Simulation summary

crystal, symmetry, system, theory, volume [Å³/atom], measured
zirconium titanium nitride ZrTi2N3, #139, +1% biaxial strain in the (001) plane, PBEsol, 10.4, -
BaInP, I41md, -, optB86b-vdW, 29.9, -
Os-Ru-Al compound OsRuAl4, #12, -, PBEsol, 13.7, -
AlTa4GeC2, #187, -, AM05, 14.0, -
Co2Pd3Ni3Ge8, Pm, +0.8% biaxial strain in the (100) plane, PBE, 14.8, -
titanium niobium silicide TiNbSi4, #22, +1.5% uniaxial strain along [001], SevenNet-l3i5 (machine-learned potential), 14.6, -
wurtzite LiF, -, -, PBE+D3, 10.0, LiF (Fm-3m): volume 8.17 Å³/atom (diffraction)
InAl3AsBi3, Cm, -1.2% biaxial strain in the (001) plane, r2SCAN, 30.5, -
TiAl2N3, Pmmn, -, PBEsol, 8.7, -
La-Ni-Sn compound LaNi2Sn2, #139, -, r2SCAN, 20.8, -
Ti3Fe5, Im-3m, -, PBEsol, 11.9, -
scandium indium yttrium nitride ScIn2YN4, #156, +3% biaxial strain in the (11-20) plane, PBEsol, 15.9, -